Simulation summary

Task: estimate the PBEsol+D3 result for a two-dimensional structure of BiTeI (space group P6_3mc) (4 layers).
Answer: hole eff. mass (directional harmonic avg.) 0.943 m_e

Q: What does PBE give for the orthorhombic Ni2Ge (100) surface (10.3 Å film)?
A: The γ_surf is 1.24 J/m².

Task: estimate the LDA result for the HfTaC2 (110) surface (space group P4/mmm) (9.0 Å film).
Answer: E_vac − EF 3.80 eV

Task: estimate the PET-OMat-S (machine-learned potential) result for the Mo (311) surface (5.7 Å film).
Answer: γ_surf 2.97 J/m²
Measurements on Mo (bcc, Im-3m) find a mean surface energy of 2.2 J/m².

Task: estimate the PBE result for the ordered PtGe0.5Si0.5 (010) surface (space group Pmc2_1) (12.1 Å film).
Answer: E_vac − EF 4.62 eV

Task: estimate the PBE result for CdHgSSe (space group P3m1).
Answer: bulk modulus 47 GPa

Q: What does LDA give for a neutral H interstitial in tetragonal BiOBr (space group P4/nmm) (24-atom cell, from the pure elements) (remark: doubtful: it includes the strain energy of another functional's geometry)?
A: The E_f is 1.27 eV.

Q: What does LDA give for Pt2CuAl (space group P4/mmm)?
A: The a-axis length is 3.912 Å and the lattice parameter c is 3.470 Å.

Task: estimate the PBE result for the rock salt ZrN (110) surface (6.4 Å film).
Answer: electronic DOS in a window of about ±0.2 eV centered on the Fermi energy 0.459 states/eV per atom

Task: estimate the HSE06 result for a v_Ge (q = 0) center (site 2 of 2) in Ge (space group P4_32_12) (24-atom cell).
Answer: calculated gap between the highest occupied and lowest unoccupied levels 0.130 eV

Task: estimate the PBEsol result for a v_Pb (q = 0) center in rock salt PbSe (32-atom cell).
Answer: net spin magnetisation per cell 0.000 μB and maximum spin magnetic moment on a single atom 0.000 μB

Q: What does PBEsol give for YCoGa5 (space group P4/mmm)?
A: The electronic DOS in a window of about ±0.4 eV centered on the Fermi energy is 0.353 states/eV per atom.

Q: What does PBEsol give for MnFeTe2 (space group P-3m1)?
A: The electronic DOS in a window of about ±0.2 eV centered on the Fermi energy is 0.523 states/eV per atom, the spin polarization P close to the Fermi level is 20.19 %, the maximum spin magnetic moment on a single atom is 3.429 μB, the G_VRH is 45.28 GPa, the Hill-averaged Young's modulus is 113.7 GPa and the elastic tensor component C11 is 135.9 GPa.

Q: What does PET-MAD-S 1.6 (machine-learned potential) give for the SrCaCd4Sb4 (010) surface (space group C2/m) (4.7 Å film)?
A: The γ_surf is 0.52 J/m².

Task: estimate the PBEsol result for Te substituting for P (next to 3 Cd and 1 Sn) in CdSnP2 (space group R3m) (12.5% Te).
Answer: electronic DOS in a window of about ±0.4 eV centered on the Fermi energy 0.195 states/eV per atom

Task: estimate the LDA result for the Cs2SnI6 (111) surface (space group Fm-3m) (13.9 Å film).
Answer: VBM depth below vacuum 5.91 eV
Measurements on Cs2SnI6 (Fm-3m) find an ionisation energy of 5.94 eV (powder, 300 K, UPS).

Q: What does PBE give for MoReS2Te2 (space group Imm2)?
A: The electronic DOS in a window of about ±0.4 eV centered on the Fermi energy is 0.388 states/eV per atom.

Q: What does PBEsol give for a neutral C-on-Si antisite in NbSiC2 (space group P3m1) (36-atom cell, from the pure elements)?
A: The E_f is 3.96 eV.

Q: What does LDA+U give for Sn6MgZnO8 (space group P1)?
A: The hole eff. mass (directional harmonic avg.) is 1.014 m_e and the mixing energy relative to Sn3ZnO4 and Sn3MgO4 in the P-1 structure is -0.539 meV atom⁻¹.

Q: What does PBE give for an Au_Li center in LiMg2Pt (space group R-3m) (under +2% of biaxial strain in the (111) plane, 1 in 8)?
A: The electronic DOS in a window of about ±0.4 eV centered on the Fermi energy is 0.348 states/eV per atom.

Task: estimate the LDA result for a two-dimensional structure of TiSSe (space group P3m1) (2 layers).
Answer: cleavage energy Ecl 0.31 J/m²

Q: What does PBEsol give for the (11-20) surface of PbSiC2 (space group R3m) (5.1 Å film)?
A: The E_vac − EF is 4.65 eV.

Q: What does rev-vdW-DF2 give for a two-dimensional structure of MgP2SnS6 (space group C2) (2 layers)?
A: The calculated Eg^dir is 2.257 eV.

Q: What does PBEsol give for the BiSbSe3 (010) surface (space group Cc) (11.2 Å film)?
A: The VBM depth below vacuum is 4.94 eV.

Q: What does PBE+D3(BJ) give for the (10-10) surface of InAlO3 (space group P63/mmc) (8.5 Å film)?
A: The calculated E_gap is 1.43 eV.

Q: What does r2SCAN+rVV10 give for the CaBi2 (001) surface (space group Cmcm) (6.8 Å film) (remark: doubtful: it includes the strain energy of another functional's geometry)?
A: The γ_surf is 0.79 J/m².

Q: What does PBEsol give for the ordered MnP0.5As0.5 (010) surface (space group Pmc2_1) (11.8 Å film)?
A: The E_vac − EF is 3.78 eV.

Task: estimate the vdW-DF-C09 result for NbSTe (space group R3m) (remark: doubtful: it includes the strain energy of another functional's geometry).
Answer: formation energy -0.82 eV per atom

Q: What does PBE give for the (11-20) surface of HgCdSTe (space group R3m) (8.9 Å film)?
A: The γ_surf is 0.12 J/m².

Q: What does PBEsol give for the (11-20) surface of SiGe (space group R-3m) (3.9 Å film, hydrogen-capped)?
A: The z_max − z_min of the non-H nuclei in the slab is 1.961 Å and the shortest distance between non-H atoms is 2.343 Å.

Task: estimate the LDA result for a v_O (q = 0) center in cubic WO3 (32-atom cell).
Answer: calculated largest gap near EF 0.458 eV and calculated gap between the highest occupied and lowest unoccupied levels 0.000 eV
Measurements on undoped WO3 (monoclinic) find a band gap of 2.6 eV (approximate value).

Q: What does MACE-MPA-0+D3(BJ) (machine-learned potential) give for Hg7SeSTe5 (space group Cm)?
A: The volume per atom is 33.1 Å³/atom.